Simulation summary

MS-PBEl predicts that Al3GaPd4La2 in P-4m2 (-1.2% uniaxial strain along [001]) has a cell volume per atom of 19.6 Å³ per atom.

DFT (PBEsol) predicts that GaNiSe2 in P-4m2 (at 3 GPa) has a cell volume per atom of 19.8 Å³ per atom.

BKS (force field) gives silica in Ia-3d (+0.75% biaxial strain in the (111) plane) a cell volume per atom of 17.8 Å³ per atom. In experiments on unstrained SiO2 (P3121), the volume is 12.58 Å³/atom (diffraction).

PBEsol+U predicts that orthorhombic PVO4 in Cmcm (spins parallel) has a cell volume per atom of 10.9 Å³ per atom. In the lab, PVO4 (Cmcm) shows a volume of 10.65 Å³/atom (diffraction).

r2SCAN meta-GGA predicts that Au4Cu3In in I4/mmm (+0.8% uniaxial strain along [100]) has a cell volume per atom of 15.7 Å³ per atom.

r2SCAN meta-GGA predicts that Ag7In in Pmmm has a cell volume per atom of 17.9 Å³ per atom.

Stillinger-Weber (force field) predicts that Cd5S4Te in I-4 has a cell volume per atom of 26.5 Å³ per atom.

DFT-LDA gives ZrY3O in Pm-3m a cell volume per atom of 21.1 Å³ per atom.